Computed values

LDA gives a nanosheet of SnSb2Te4 (space group R-3m) (1 layer) an electron affinity χ of 4.53 eV.

r2SCAN gives the (100) surface of CuBiOTe (space group P4/nmm) (8.0 Å film) an electron affinity χ of 3.63 eV.

In the lab, InSe (layered, R3m) shows an electron affinity of 4.45 eV (few layers). r²SCAN+D4 predicts that a sheet of monoclinic InSe (space group C2/m) (3 layers) has an electron affinity χ of 3.92 eV.

When Si3N4 (amorphous) is measured, the electron affinity is 2.1 eV. PBE predicts that the (0001) surface of β-Si3N4 (7.3 Å film) has an electron affinity χ of 3.97 eV.

PBE+D3(BJ) gives a nanosheet of BiSbSeTe2 (space group R3m) (1 layer) (remark: doubtful) an electron affinity χ of 4.34 eV.

r²SCAN+rVV10 gives a (11-20) surface slab of TlBiTe2 (about 11 Å thick) an electron affinity χ of 4.26 eV.

rev-vdW-DF2 gives a nanosheet of ZrSSe (space group P3m1) (1 layer) (remark: doubtful) an electron affinity χ of 5.31 eV.

HSE06@PBE predicts that a nanosheet of ordered InTe0.5Se0.5 (space group Cm) (1 layer) (remark: doubtful) has an electron affinity χ of 3.88 eV.

rSCAN predicts that the (110) surface of ordered Ge0.5Si0.5O2 (space group C222_1) (14.9 Å film) has an electron affinity χ of 3.77 eV.

PBE gives the (110) surface of beta-Cu2P2O7 (space group C2/m) (5.2 Å film) an electron affinity χ of 6.69 eV.

PBE gives the (010) surface of GeSi2N4 (space group P2_1/m) (4.4 Å film) an electron affinity χ of 5.16 eV.

In the lab, Cu2S (phase not stated) shows an electron affinity of 4.3 eV. PBEsol+D3(BJ) predicts that the (001) surface of Cu2S (space group P4_32_12) (13.0 Å film) has an electron affinity χ of 3.74 eV.

PBEsol gives the (010) surface of Sn2Ge3Se2Te3 (space group Cm) (4.2 Å film) an electron affinity χ of 3.94 eV.

HSE06 predicts that the (11-20) surface of InGaAlAs3 (space group P3m1) (4.2 Å film) has an electron affinity χ of 3.39 eV.

In experiments on AlN (P63mc), the electron affinity is 1.9 eV. PBE gives the (10-10) surface of 2H-AlN (5.4 Å film) an electron affinity χ of 3.16 eV.

optB88-vdW predicts that a nanosheet of ordered AlSe0.5S0.5 (space group R3m) (3 layers) (remark: doubtful) has an electron affinity χ of 4.21 eV.

Experimentally, MnO2 (β, P42/mnm) has an electron affinity of 5.29 eV (pyrolytic, high vacuum after heat treatment). HSEsol predicts that the (100) surface of ramsdellite MnO2 (18.1 Å film) (remark: not the ground state; doubtful: the step to a band edge, which was taken from another method's bands, may not hold here) has an electron affinity χ of 6.94 eV.

As measured, SiO2 (phase not stated) has an electron affinity of 0.9 eV. PBE gives the (110) surface of stishovite (SiO2) (space group P42/mnm) (12.0 Å film) an electron affinity χ of 4.00 eV.

LDA gives the (100) surface of Sn3Se2Te (space group Immm) (8.7 Å film) an electron affinity χ of 4.21 eV.

PBE+D3(BJ) predicts that a sheet of W2Se3S (space group Cm) (1 layer) (remark: doubtful) has an electron affinity χ of 3.37 eV.

Experiment gives GaP (F-43m) an electron affinity of 3.8 eV. PBE predicts that the (11-20) surface of 2H-GaP (3.8 Å film) has an electron affinity χ of 3.66 eV.

r2SCAN gives the (11-20) surface of HgZnSe2 (space group P3m1) (8.3 Å film) an electron affinity χ of 4.34 eV.

LDA predicts that the (11-20) surface of GeSi3C3Sn (space group R3m) (6.7 Å film) has an electron affinity χ of 4.46 eV.

PBE0@PBE predicts that the (010) surface of MgZn2O3 (space group Imm2) (19.4 Å film) has an electron affinity χ of 4.06 eV.

PBEsol gives the (010) surface of In2Al2PAs3 (space group Cm) (10.3 Å film) an electron affinity χ of 4.37 eV.

PBEsol predicts that the (11-20) surface of MgZnO2 (space group P3m1) (9.8 Å film) has an electron affinity χ of 3.66 eV.

PBE+D3(BJ) predicts that the (11-20) surface of ordered Cd0.5Zn0.5S (space group P3m1) (7.9 Å film) has an electron affinity χ of 3.92 eV.

r2SCAN gives a nanosheet of Hf3S5Se an electron affinity χ of 5.01 eV.

r2SCAN gives a nanosheet of CrCl3 an electron affinity χ of 4.64 eV.

When the (110) surface of InP (F-43m) is measured, the electron affinity is 4.38 eV (single crystal, (110) face, photoelectric threshold minus gap). RPBE+D3(BJ) gives the (110) surface of cubic InP (space group F-43m) (10.5 Å film) an electron affinity χ of 4.09 eV.

r2SCAN gives the (100) surface of KLaTi2O6 (space group I-42m) (5.5 Å film) an electron affinity χ of 1.75 eV.

PBE predicts that a sheet of Al4Ga2Te3Se3 (remark: doubtful) has an electron affinity χ of 3.63 eV.